Compound & Space group & Case & Functional & Remark & Result & observed \\
\hline
K2Li2SnTe4 & Fmm2 & +3.6% biaxial strain in the (001) plane & HISS & - & calculated energy gap 2.11 eV & - \\
Ba2LaNbO6 & I4/m & -0.8% uniaxial strain along [100] & revM11 & - & calculated E$_{g}$ (direct) 10.33 eV & - \\
Li$_{2}$AuAs & P6$_{3}$/mmc & - & PET-OMat-S (machine-learned potential) & without LO-TO splitting & top zone-centre optical mode 410 cm^-1 & - \\
InSbTe3 & R3m & +4.5% shear strain between [1-100] and [0001] & r²SCAN+D3(BJ) & - & min. optical phonon freq. at Γ (imag. as negative) 28.00 cm^-1 & - \\
tetragonal rutile VO$_{2}$ & - & under 2.5 GPa pressure & LDA & - & magnetization M 0.00 μB/atom & - \\
ordered InP$_{0.875}$As$_{0.125}$ & R3m & - & r²SCAN & - & direction-averaged hole mass m$_{h}$ (harmonic mean) 0.195 mₑ & - \\
Ti$_{2}$Te$_{3}$ & R$\bar{3}$m & - & rVV10 & - & DOS within ~0.2 eV of E$_{F}$ 1.045 states/eV per atom; degree of spin polarisation around E$_{F}$ 74.56 %; largest atomic spin magnetic moment 0.826 Bohr magnetons & - \\
MgCd$_{3}$S$_{3}$Se & P3m1 & under 1 GPa pressure & LDA & without LO-TO splitting & top zone-centre optical mode 336 cm^-1 & - \\
K$_{3}$RbGe$_{2}$As$_{4}$ & Cm & - & HSE & - & calculated E$_{g}$ (direct) 1.804 eV & - \\
ZnCdSi$_{2}$Ge$_{2}$O$_{10}$ & C2 & - & HSE & doubtful: it includes the strain energy of another functional's geometry & excess enthalpy over a mechanical mixture of C2/c CdSiGeO$_{5}$ and C2/c ZnSiGeO$_{5}$ 25.99 meV atom⁻¹ & - \\
ordered Hf$_{0.5}$Ti$_{0.5}$Se$_{2}$ & P2$_{1}$ & - & SCAN & doubtful: it includes the strain energy of another functional's geometry & excess enthalpy over a mechanical mixture of P21/c HfSe$_{2}$ and P21/c TiSe$_{2}$ 10.46 meV atom⁻¹ & - \\
AgAlS$_{2}$ & R$\bar{3}$m & under uniaxial strain of -1.2% in the [1$\bar{1}$00] direction & MACE-MPA-0 (machine-learned potential) & - & volume 20.0 Å³ per atom & unstrained AgAlS2 (P3m1): volume = 18.14 Å³/atom (diffraction) \\
CaGa$_{3}$Al & I4mm & in the BaGa$_{3}$Al lattice & AM05+SOC & - & DOS within ~0.2 eV of E$_{F}$ 0.306 states/eV per atom & - \\
MgAg$_{2}$TiSe$_{4}$ & I$\bar{4}$ & +2.25% shear, axes [110] and [001] & GGA-PBEsol & without LO-TO splitting & top zone-centre optical mode 319 cm^-1 & - \\
Bi$_{3}$SbO$_{2}$Se$_{4}$ & Cm & - & GGA-PBEsol & doubtful & static dielectric constant κ 61.4 & - \\
TaZrC2 & Pmmn & - & GGA-PBEsol & - & compression modulus 288 GPa & - \\
Cs$_{2}$VF$_{4}$ & I4/mmm & - & HSE & - & largest atomic spin magnetic moment 2.440 Bohr magnetons & - \\
CeSnO$_{4}$ & P4/mmm & -3% isotropic strain within the (001) plane & rev-vdW-DF2 & without LO-TO splitting & top zone-centre optical mode 579 cm^-1 & - \\
Cs3Rb3Au2Br4 & C2/m & - & MACE-MPA-0 (machine-learned potential) & - & isotropic shear modulus μ (Hill approximation) 5.46 GPa; Young's modulus E in the Hill approximation 14.04 GPa; highest phonon frequency at q = 0 for the cell used in the calculation 89.37 cm^-1; excess enthalpy over a mechanical mixture of Immm Rb$_{3}$AuBr$_{2}$ and Immm Cs$_{3}$AuBr$_{2}$ 5.447 meV atom⁻¹; isotropic Poisson ratio (VRH) 0.286; polycrystalline longitudinal sound velocity 2.094 km/s & - \\
Na$_{5}$InO$_{4}$ & C2/m & - & r²SCAN+D3(BJ)-ATM & doubtful: it includes the strain energy of another functional's geometry & ΔH$_{f}$ -1.50 eV atom⁻¹ & - \\
Mg$_{2}$ZnS$_{2}$Te & Cmc2$_{1}$ & - & GGA-PBEsol & - & ΔH$_{f}$ -1.03 eV atom⁻¹ & - \\
Cs2CaH2F2 & I4/mmm & - & optB88-vdW & without LO-TO splitting & top zone-centre optical mode 953 cm^-1 & - \\
SnZr$_{3}$SeTe$_{7}$ & Pm & - & HSE06+D3(BJ) & - & DOS within ~0.4 eV of E$_{F}$ 0.209 states/eV per atom & - \\
IrGe & P4/nmm & in the NiGe lattice & GGA-PBEsol & - & DOS within ~0.2 eV of E$_{F}$ 0.736 states/eV per atom; avg. Fermi velocity v$_{F}$ 4.372 10⁵ m/s; polarization-averaged intraband plasma energy 6.076 eV; ħω_p,ab 6.458 eV; ω$_{p}$ ∥ c 5.230 eV; product of resistivity and electron mean free path, averaged over directions 7.197 10⁻¹⁶ Ω m² & - \\
ordered ZnTe$_{0.5}$Se$_{0.5}$ & Cm & +1.6% isotropic strain within the (001) plane & r²SCAN & - & calculated energy gap 1.63 eV & unstrained ZnTe0.5Se0.5 (alloy, F-43m): band gap = 2.3 eV \\
InAl$_{2}$NAs$_{2}$ & Imm2 & -2.25% equibiaxial strain in (100), other strain components zero & PET-OMat-S (machine-learned potential) & without LO-TO splitting & top zone-centre optical mode 736 cm^-1 & - \\
SnPb$_{3}$F$_{4}$Br$_{4}$ & Cm & - & SOGGA & - & electron effective mass 0.34 mₑ & - \\
ordered Sn$_{0.5}$Ge$_{0.5}$ & P3m1 & under 4.5 GPa pressure & GGA-PBEsol & - & min. optical phonon freq. at Γ (imag. as negative) 26.99 cm^-1 & - \\
Li$_{6}$YLuAs$_{4}$ & C2/m & - & HSE & - & ΔH$_{f}$ -1.13 eV atom⁻¹ & - \\
tetragonal rutile SnO$_{2}$ & - & under uniaxial strain of -3% in the [110] direction & PET-OMAD-S (machine-learned potential) & - & volume 11.9 Å³ per atom & unstrained SnO2 (P42/mnm): volume = 11.92 Å³/atom (diffraction) \\
Hf$_{2}$N$_{2}$Te & Immm & - & MACE-MPA-0 (machine-learned potential) & - & ΔH$_{f}$ -1.51 eV atom⁻¹ & - \\
Ba3SrHf2S8 & C2 & - & rev-vdW-DF2 & - & ΔH$_{f}$ -2.05 eV atom⁻¹ & - \\